First-principles data

Task: estimate the WC result for Mg2AlSi2 in Immm (+1.6% uniaxial strain along [010]).
Answer: density of states within about 0.2 eV of the Fermi level 0.371 states/eV per atom

Task: estimate the mBEEF result for HfTiMoPd in P4mm.
Answer: energy of formation -0.50 eV/atom

Q: What does rVV10 give for MnRu2PdCo2 in P4mm (at the lattice parameters of MnFe2PdCo2)?
A: The calculated band gap is 0.00 eV.

Task: estimate the revTPSS result for CaZrTi2O7 in C2.
Answer: hole mass (harmonic mean over directions) 1.872 m_e

Q: What does r²SCAN give for Pt3Ni5 in R3m (spins ferromagnetic)?
A: The density of states within about 0.4 eV of the Fermi level is 0.917 states/eV per atom, the spin polarisation near the Fermi level is -62.55 % and the largest spin moment on one atom is 1.044 μB.

Task: estimate the r2SCAN+rVV10 result for Ti8NiHg3 in P4/mmm (on the lattice of Ti8NiZn3).
Answer: density of states within about 0.4 eV of the Fermi level 0.840 states/eV per atom

Q: What does PET-MAD-S 1.6 (machine-learned potential) give for In3S4 in Fd-3m ([001] axis strained by +1%, remaining dimensions unchanged)?
A: The energy relative to the unstrained cell is 0.578 meV/atom and the uniaxial stress, positive in tension is 0.763 GPa.

Q: What does PET-OMat-S (machine-learned potential) give for cubic sodium tantalum oxide?
A: The volume is 12.6 Å³/atom.
Measurements on NaTaO3 (Pm-3m) find a volume of 12.15 Å³/atom (diffraction).

Q: What does PET-OMAD-S (machine-learned potential) give for Zr3Ru3Si2Ge in P-62m (P-62m ordering, 42% unlike pairs)?
A: The volume is 15.7 Å³/atom.

Q: What does r²SCAN give for TiV3In2B2 in P3m1?
A: The density is 6.485 g/cm³, the mean distance to the nearest neighbour is 2.309 Å, the lattice constant a is 3.115 Å, the lattice constant c is 13.77 Å and the mean distance from the B site to its 6 nearest neighbours is 2.110 Å.

Task: estimate the DD-r2SCANH result for SnS2 (tin(IV) sulfide) in Fd-3m.
Answer: calculated smallest direct gap 2.430 eV
In experiments on SnS2 (CdI2 type, P-3m1), the smallest direct gap is 2.88 eV (single crystal, forbidden direct transitions, optical absorption).

Task: estimate the HISS+SOC result for ZrTl2Ga in I4/mmm.
Answer: volume 21.3 Å³/atom

Q: What does HSE give for FeCo in Pnma?
A: The net moment is 2.48 μB/atom.
In the lab, FeCo (CuZn type, Pm-3m) shows a saturation moment per atom of 2.35 μB (0 K, ordered state).

Q: What does r²SCAN give for InAl6P7 in R3m (+1% uniaxial strain along [11-20])?
A: The calculated band gap is 1.28 eV.

Q: What does evGW0@r2SCAN give for I2Br in C2 (+0.5% uniaxial strain along [100]) (remark: doubtful: the step to a band edge, which was taken from another method's bands, may not hold here)?
A: The calculated smallest direct gap is 3.065 eV.

Q: What does GGA-PBEsol give for TiCuPd in P6/mmm?
A: The volume is 14.1 Å³/atom.

Q: What does LDA give for Sb2Se2Te in R-3m (-1% uniaxial strain along [11-20])?
A: The energy relative to the unstrained cell is 0.554 meV/atom and the uniaxial stress, positive in tension is -0.633 GPa.

Q: What does r²SCAN give for VZrCN in R3m?
A: The lattice constant a is 3.119 Å, the lattice constant c is 15.17 Å, the density is 6.555 g/cm³, the mean distance to the nearest neighbour is 2.162 Å, the shortest distance from V to its first shell of neighbours is 2.106 Å and the longest distance from V to its first shell of neighbours is 2.174 Å.

Q: What does LDA give for Sr4Zr3HfO12 in P4/mmm (under 2 GPa pressure)?
A: The calculated band gap is 3.22 eV.

Task: estimate the PET-OMat-S (machine-learned potential) result for YbIn2O4 in C2/m.
Answer: bulk modulus 106 GPa

Task: estimate the PET-OMat-S (machine-learned potential) result for Sr3SnGe5P6 in Cm.
Answer: volume 23.5 Å³/atom

Q: What does r2SCAN+rVV10 give for C4H12F4O2S2Pb2 in P-1 (under 4.5 GPa pressure)?
A: The lattice constant a is 5.303 Å, the lattice constant b is 7.180 Å, the lattice constant c is 7.322 Å, the density is 4.353 g/cm³ and the mean distance to the nearest neighbour is 1.398 Å.

Q: What does GGA-PBEsol give for La2NiP in Pnma?
A: The bulk modulus is 72 GPa.

Task: estimate the PET-MAD-S 1.6 (machine-learned potential) result for Ag5SbTe4 in C2/m.
Answer: bulk modulus 42 GPa